First-principles data

rock-salt LaSe [Fm-3m]
functional: DFT (PBEsol)
volume: 27.3 Å3/atom
measured: volume = 27.60 Å³/atom (diffraction)

CsO3Br [R3m]
functional: DFT (PBEsol)
volume: 19.7 Å3/atom

MnFe₇B₄ [Cmm2], (001) biaxial strain, ε = +2.4%
functional: MACE-MPA-0 (machine-learned potential)
volume: 9.3 Å3/atom

SnSeTe [P6₃mc], external pressure of 1.5 GPa
functional: PBE+D3(BJ)
volume: 26.4 Å3/atom

K₃NaO₂ [Pn3̄m], external pressure of 4 GPa
functional: DFT (r2SCAN)
volume: 18.2 Å3/atom

Ge₅Si₃C₂ [R3m], (0001) biaxial strain, ε = -1.5%
functional: DFT (PBEsol)
volume: 16.9 Å3/atom

MnCo3 [P-6m2]
functional: DFT (PBE)
volume: 10.7 Å3/atom

MoRu₂Ni₂Al₄ [P3m1]
functional: DFT (r2SCAN)
volume: 15.5 Å3/atom